With r2SCAN, we obtain for TbRhSn (P-62m) a formation energy of -0.97 eV per atom.

With r2SCAN+U+rVV10, we obtain for 2H delafossite CuCoO$_2$ a magnetic moment per atom of 0.00 μ_B/atom.

Calculations on a substitutional arsenic impurity at the selenium site in MgZnSeS (P3m1) with the study of a defect (r2SCAN, against HSE06's band edges, with one trapped carrier's self-interaction removed) yield an energy of formation of the defect with the Fermi energy at the gap centre, in the growth limit that favours it of 0.77 eV.

Calculations on the (201) surface plane of ZrO$_2$ (P4$_2$/nmc) with r2SCAN+rVV10 yield a surface formation energy of 1.57 J/m^2. Measurements on ZrO2 (tetragonal, P42/nmc) find a mean surface energy of 0.9 J/m² (nanostructure, surface enthalpy, nanocrystalline samples, area from XRD crystallite size, oxide melt solution calorimetry).

Calculations on the (103) surface of SmCo2Si2 (I4/mmm) (no spin) with PBEsol yield a work function of 4.07 eV.

Calculations on GeSi$_2$O$_6$ (C2) with DD-RSH-CAM with spin-orbit coupling yield a calculated electronic band gap of 9.74 eV.

Calculations on Na$_2$Sn$_2$Se$_3$ (P2$_1$/c) with r2SCAN+rVV10 yield a mass per unit volume of 4.58 g/cm3, an energy above the convex hull of competing phases of 60 meV atom⁻¹ and a cohesive energy per atom of 3.25 eV per atom.

Calculations on Be (P63/mmc) with r2SCAN+rVV10 yield an atomic volume of 7.9 Å^3/atom. In the lab, it shows a volume of 8.11 Å³/atom (diffraction).